First-principles data

formula, space group, case, functional, remark, result, experiment
PtAuBi2 intermetallic, "P-3m1, #164", -, LDA, -, θD^el 152.7 K, -
Mg2CdY3Cu3 intermetallic, "Amm2, #38", biaxially strained by -2.25% in the (001) plane, r2SCAN, -, D(E) averaged from about 0.2 eV below to about 0.2 eV above EF 0.736 states/eV per atom; strain energy per atom 7.463 meV atom⁻¹; average in-plane stress (σxx + σyy)/2 (tensile > 0) -2.462 GPa, -
SrHSeBr, "P63mc, #186", -, N12, without LO-TO splitting, highest phonon wavenumber at q = 0 (without LO–TO splitting) 2387 cm^-1, -
NpAsTe, P4/nmm, +1% uniaxial strain along [001], BEEF-vdW, -, D(E) averaged from about 0.2 eV below to about 0.2 eV above EF 1.775 states/eV per atom; spin polarisation near the Fermi level 89.41 %; max. atomic spin moment ms 3.724 Bohr magnetons; strain energy per atom 0.473 meV atom⁻¹; uniaxial stress σ (positive in tension) 0.575 GPa, -
ordered Hf2.5Ti1.5Mo3, "Pm, #6", -, r2SCAN, -, a-axis lattice constant 7.405 Å; lattice parameter b 4.537 Å; cell length c 7.935 Å; ρ 10.74 g cm⁻³; mean NN distance 2.765 Å; β (conventional cell) 110.9 °, -
rocksalt lanthanum antimonide, -, -, PET-OMat-S (machine-learned potential), -, atomic volume 35.1 Å3/atom, volume 34.17 Å³/atom (diffraction)
Mg2PdAl intermetallic, "P63/mmc, #194", -, AM05, -, D(E) averaged from about 0.2 eV below to about 0.2 eV above EF 0.306 states/eV per atom, -
cassiterite (stannic oxide), -, -, SevenNet-0 (machine-learned potential), -, atomic volume 12.6 Å3/atom, volume 11.92 Å³/atom (diffraction)
RuNiCoGa intermetallic, "F-43m, #216", -, RPA@PBEsol, doubtful: it includes the strain energy of another functional's geometry, E_form -0.07 eV per atom, -
manganese aluminum gallium nitride (Mn2AlGaN), "P4/mmm, #123", -, MACE-MPA-0 (machine-learned potential), -, VRH shear modulus G 87.40 GPa; VRH Young's modulus 217.3 GPa; C11 220.3 GPa; C12 60.94 GPa; C13 97.01 GPa; C33 373.3 GPa, -
Ti2Rh2In intermetallic, "P4/mbm, #127", -, PBEsol, -, D(E) averaged from about 0.2 eV below to about 0.2 eV above EF 0.750 states/eV per atom, -
ordered Hf0.75Zr0.25O2, "I-42m, #121", "ε_biax = +2% in the (001) plane, all other strains zero", PBEsol, -, lowest zone-centre optic mode frequency (negative when imaginary) -39.82 cm^-1; mean clamped-ion dielectric constant 5.290; n∞ (orientational average) 2.300; double refraction (ne − no) -0.162, -
Ag8In3Sn intermetallic, "R3m, #160", -, HSE06, -, D(E) averaged from about 0.4 eV below to about 0.4 eV above EF 0.301 states/eV per atom, -
PICl6, "P-421m, #113", external pressure of 8 GPa, DD-RSH-CAM, -, calculated Eg 4.59 eV, -
Ta2Mo2S7Te, "P3m1, #156", under uniaxial strain of -1% in the [1-100] direction, HSE06+D3(BJ), -, D(E) averaged from about 0.4 eV below to about 0.4 eV above EF 0.272 states/eV per atom, -
Ti4IrCo intermetallic, "P4/mmm, #123", "[100], [001] shear strain component = +1.2%", vdW-DF, doubtful, max. atomic spin moment ms 0.309 Bohr magnetons, -